Computed values

PBEsol gives Cr$_{2}$TaNbC$_{4}$ [Imma, orthorhombic] (Imma order with 62% unlike pairs) (remark: not the ground state) a magnetization M of 0.4 μ_B/atom.
LDA gives Co2IrNi3Ga2 [P-4m2] an orbital magnetic moment of the most magnetic element of 0.091 μB, a Voigt-Reuss-Hill Poisson ratio ν$_{VRH}$ of 0.334, a polycrystalline longitudinal elastic wave velocity v$_{l}$ of 5.573 km/s, a v$_{t}$ (polycrystal) of 2.780 km/s and a θ$_{D}$ from the mean sound velocity of 414.6 K.
rMS-RPBEl predicts that Be$_{2}$Zn$_{2}$TeS$_{3}$ [Cm, monoclinic] (remark: doubtful) has an electron effective mass m* of 0.41 m_0.
mBEEF gives Ba2CaB6O12 [R-3] an optical absorption threshold at 10 per micron of 7.447 eV, a reflectivity at 589 nm of 5.954 %, a real refractive index (589 nm) of 1.645, a k (589 nm) of 0.000, a real refractive index (193 nm) of 1.928 and a k (193 nm) of 0.021.
r2SCAN+rVV10 predicts that V2MoSe6 [P-6m2] (+1% uniaxial strain along [11-20]) has a mean strain normal to the load axis of -0.204 %.
optPBE-vdW predicts that CdMg$_{2}$Zn$_{2}$SeTe$_{4}$ [Cm, monoclinic] has a hole effective mass (harmonic mean over directions) of 0.315 m_0.
MEAM (force field) predicts that MnCo2Ni5 [Cmmm] (remark: without LO-TO splitting) has a highest phonon wavenumber at q = 0 (without LO–TO splitting) of 308 1/cm.
SevenNet-0 (machine-learned potential) predicts that Mg2Ge2P3As [Pm] (-1% uniaxial strain along [001]) has a cell volume per atom of 23 Å3/atom.
rev-vdW-DF2 predicts that GaBN2 [P-6m2] (at 2 GPa) has an electron effective mass m* of 0.47 m_0.
r2SCAN+rVV10 predicts that Mo2O2ICl7 [P1] (at 0.5 GPa) (remark: doubtful) has a hole effective mass (harmonic mean over directions) of 2.741 m_0.
PBEsol gives In$_{5}$AlAs$_{2}$P$_{4}$ [P1, triclinic] (+1% biaxial strain in the (010) plane) a cell volume per atom of 26 Å3/atom.
rVV10 predicts that Nb$_{2}$Se [P4/nmm, tetragonal] has a cell volume per atom of 20 Å3/atom. Experimentally, Nb2Se (C2/m) has a volume of 18.51 Å³/atom (diffraction).
LDA predicts that Rb$_{3}$RhH$_{6}$ [Fm$\bar{3}$m, cubic] has a polycrystalline shear modulus in the Voigt-Reuss-Hill approximation of 17.31 GPa, a polycrystalline Young's modulus (Hill) of 43.42 GPa, an elastic modulus C$_{11}$ of 61.18 GPa, an elastic modulus C$_{12}$ of 13.52 GPa and an elastic modulus C$_{44}$ of 13.95 GPa.
vdW-DF-C09 predicts that Pb7Se3Te4 [R-3m] (R-3m order with 43% unlike pairs) (remark: doubtful: it includes the strain energy of another functional's geometry) has a formation energy from the elements of -0.5 eV atom⁻¹.
PBEsol predicts that Ca$_{3}$SnF$_{2}$ [Cmcm, orthorhombic] (remark: doubtful) has a hole effective mass (harmonic mean over directions) of 0.989 m_0.
r2SCAN gives Zn$_{7}$S$_{3}$Se$_{4}$ [Imm2, orthorhombic] a cell volume per atom of 21 Å3/atom.
rigid-ion Morse (force field) predicts that SrZrO3 [Pnma] (+2% biaxial strain in the (100) plane) has a strain energy per atom of 9.140 meV atom⁻¹ and a mean in-plane stress (negative in compression) of 5.080 GPa.
PBEsol gives SiP$_{2}$O$_{7}$ [P6$_{3}$/m, hexagonal] (-1% biaxial strain in the (0001) plane) (remark: without LO-TO splitting) a highest phonon wavenumber at q = 0 (without LO–TO splitting) of 1261 1/cm. Experiment gives unstrained SiP2O7 (cubic, Pa-3) a highest zone-centre phonon of 1234 cm⁻¹ (polycrystal, Ag mode, Raman spectroscopy).
rVV10 predicts that Zn2Pb4I11Br [Pm] has a lowest zone-centre optic mode frequency (negative when imaginary) of 11.02 1/cm.
r2SCAN predicts that InGa$_{4}$AlP$_{6}$ [Pmm2, orthorhombic] has a cell volume per atom of 21 Å3/atom.
vdW-DF-C09 predicts that RbVCl6 [C2/m] has a calculated bandgap of 0.6 eV.
r2SCAN+D3(BJ) predicts that CaS$_{2}$ [Pna2$_{1}$, orthorhombic] has a cell volume per atom of 22 Å3/atom.
r2SCAN predicts that moncheite (PtTe$_{2}$) (+1% biaxial strain in the (0001) plane) (remark: doubtful) has an average band velocity magnitude at E$_{F}$ of 5.038 10⁵ m/s.
HSE12s predicts that MnNiS$_{2}$O$_{8}$ [P$\bar{3}$m1, trigonal] has an electron effective mass m* of 5.40 m_0.